First-principles data

* enargite Cu3AsS4: HSEsol calculated band gap 1.23 eV; vs observed: band gap = 1.24 eV